DFT results

Q: What does r2SCAN give for tetragonal Co-Ni compound Co4Ni5 in I4/mmm?
A: The electronic density of states near the Fermi level (within about 0.2 eV) is 0.889 states/eV per atom, the spin polarization near EF is -69.77 % and the maximum site-projected spin moment is 1.904 Bohr magnetons.

Q: What does MS-B86bl give for monoclinic tin lead cadmium selenide (Sn4PbCdSe6) in C2/m?
A: The strong-absorption onset (α = 10 μm⁻¹) is 1.050 eV, the reflectance R at λ = 589 nm is 57.65 %, the refractive index at 589 nm is 4.789, the imaginary part of the refractive index at 589 nm is 3.423, the refractive index at 193 nm is 1.093 and the imaginary part of the refractive index at 193 nm is 1.422.

Task: estimate the PBEsol result for trigonal TiTa2Si2C5 in P3m1 (at p = 20 GPa).
Answer: volume 11 Å³/atom

Task: estimate the PBEsol result for rhombohedral CdSiBr6 in R-3.
Answer: lowest q = 0 optical phonon frequency ν_opt (minus sign if imaginary) 47.66 cm⁻¹

Task: estimate the r2SCAN result for tetragonal Pb3SnZn2Rh8Fe2 in I4/mmm (under uniaxial strain of +0.8% in the [001] direction).
Answer: magnetic moment per atom 0.5 μB/atom

Task: estimate the r2SCAN result for orthorhombic barium indium phosphide (Ba2InP2) in Cmc21 (under biaxial strain of +0.5% in the (001) plane).
Answer: strain energy per atom 0.254 meV per atom and average in-plane stress (tensile positive) 0.293 GPa

Q: What does SG4 give for rhombohedral Al7P4Sb3 in R3 (under biaxial strain of -3% in the (11-20) plane)?
A: The directionally averaged hole effective mass (harmonic mean) is 0.345 m_e.

In experiments on unstrained Mn2Ga5 (P4/mbm), a = 8.859, c = 2.709 Å (293 K, diffraction).
Task: estimate the PBEsol result for tetragonal Mn-Ga compound Mn2Ga5 in P4/mbm (under biaxial strain of +1.2% in the (110) plane).
Answer: lattice constant a 8.677 Å, unit cell dimension c 2.680 Å, density ρ 7.547 g/cm^3, ⟨dNN⟩ 2.590 Å, shortest bond length from Ga to its first coordination sphere 2.551 Å and first-shell Ga bond distance (max.) 2.845 Å

In the lab, BaSiO3 (P212121) shows a = 4.58, b = 5.611, c = 12.431 Å (XRD, on the paper's own axes). In the lab, BaSiO3 (P212121) at ambient pressure shows a density of 4.4 g/cm³.
Task: estimate the r2SCAN result for BaSiO3 in P212121 (at 3 GPa).
Answer: lattice constant a 4.544 Å, b 5.559 Å, unit cell dimension c 12.15 Å, density ρ 4.619 g/cm^3, ⟨dNN⟩ 1.808 Å and shortest bond length from Ba to its first coordination sphere 2.587 Å

Task: estimate the HSE06 result for MgCd3Se4 in C2/m (+1% uniaxial strain along [100]).
Answer: computed minimum direct band gap 0.884 eV, strain energy per atom 0.530 meV per atom and uniaxial stress (+ tensile, − compressive) 0.870 GPa

When Bi4Ge3O12 (eulytite, I-43d) is measured, the band gap is 4.1 eV (298 K, approximate).
Task: estimate the TASK result for tetragonal Bi4Ge3O12 (bismuth germanate) in I4/mmm.
Answer: computed minimum direct band gap 3.482 eV

Q: What does PET-OMat-S (machine-learned potential) give for orthorhombic zirconium titanium carbide (ZrTi2C) in Cmmm?
A: The lowest q = 0 optical phonon frequency ν_opt (minus sign if imaginary) is 149.9 cm⁻¹.

Q: What does PET-OMat-S (machine-learned potential) give for trigonal cadmium copper oxide (CdCu7O8) in P3m1 (under biaxial strain of -1% in the (0001) plane)?
A: The volume is 12 Å³/atom.

Task: estimate the r2SCAN result for MoPt in Pmma (-1.5% biaxial strain in the (001) plane).
Answer: electronic density of states near the Fermi level (within about 0.2 eV) 0.598 states/eV per atom, average electron speed at the Fermi level 4.326 10⁵ m/s, strain energy per atom 13.03 meV per atom and average in-plane stress (tensile positive) -9.716 GPa

Q: What does r2SCAN give for CuAgSbO3 in Pc (at 5 GPa)?
A: The average electron effective mass is 1.92 m_e.

Task: estimate the HISS result for monoclinic Al4FeMnMo6C4 in Cm (under uniaxial strain of +0.8% in the [010] direction).
Answer: electronic density of states near the Fermi level (within about 0.4 eV) 0.311 states/eV per atom, spin polarization near EF 1.08 % and maximum site-projected spin moment 3.124 Bohr magnetons

Q: What does r2SCAN give for orthorhombic strontium ruthenium iron oxide (Sr3Ru2FeO9) in Cmcm?
A: The maximum site-projected spin moment is 3.970 Bohr magnetons.

Q: What does HSE06 give for tetragonal magnesium aluminum selenide (MgAl2Se4) in I-4?
A: The computed band gap is 3.7 eV.

Q: What does HSE06+D3(BJ) give for C9H7As3 in P-1?
A: The computed band gap is 1.4 eV.

Task: estimate the LDA result for hexagonal Mn-Mo compound Mn2Mo in P63/mmc (remark: doubtful: it includes the strain energy of another functional's geometry).
Answer: heat of formation -0.1 eV per atom

Q: What does PBEsol give for TaV2Nb2Si10 in I4/mmm?
A: The volume is 14 Å³/atom.

Task: estimate the PBEsol result for triclinic ZnCu2SiSSe3 in P1.
Answer: volume 20 Å³/atom

Task: estimate the HSE12+SOC result for monoclinic zirconium tantalum platinum germanide (ZrTa3Pt2Ge4) in Cm (under uniaxial strain of +0.5% in the [001] direction).
Answer: computed band gap 0.0 eV

Task: estimate the PBEsol result for Mo2As2P in Cm.
Answer: volume 17 Å³/atom

Task: estimate the r²SCAN+D3(BJ) result for Ge2S2SeTe in Pm (+0.5% biaxial strain in the (100) plane).
Answer: electronic density of states near the Fermi level (within about 0.2 eV) 0.247 states/eV per atom, strain energy per atom 0.518 meV per atom and average in-plane stress (tensile positive) 0.763 GPa

Task: estimate the PBEsol result for trigonal uranium copper arsenide (UCu2As2) in P-3m1.
Answer: heat of formation -0.3 eV per atom

Task: estimate the PBEsol result for sulvanite-type copper vanadium selenide (initial space group Cmm2).
Answer: heat of formation -0.5 eV per atom

Q: What does r²SCAN+D4 give for tetragonal AuNa2K3O2Te in P-4m2 (under biaxial strain of +1% in the (001) plane)?
A: The average electron effective mass is 1.02 m_e.

Task: estimate the PBEsol result for cubic Hf-Pd compound Hf3Pd in Pm-3n.
Answer: heat of formation -0.3 eV per atom

Task: estimate the HSE06 result for tetragonal calcium nickel oxide (CaNiO2) in P4/mmm (at p = 12 GPa).
Answer: magnetic moment per atom 0.0 μB/atom

Task: estimate the vdW-DF result for rhombohedral Hf-Au-Cu-Ga compound Hf4AuCu2Ga in R-3m.
Answer: electronic density of states near the Fermi level (within about 0.2 eV) 0.939 states/eV per atom

Q: What does PBEsol give for LiNbO3-type zinc metagermanate in R3c (under biaxial strain of -2.4% in the (11-20) plane)?
A: The median optical excitation energy is 9.269 eV, the strain energy per atom is 14.15 meV per atom and the average in-plane stress (tensile positive) is -9.961 GPa.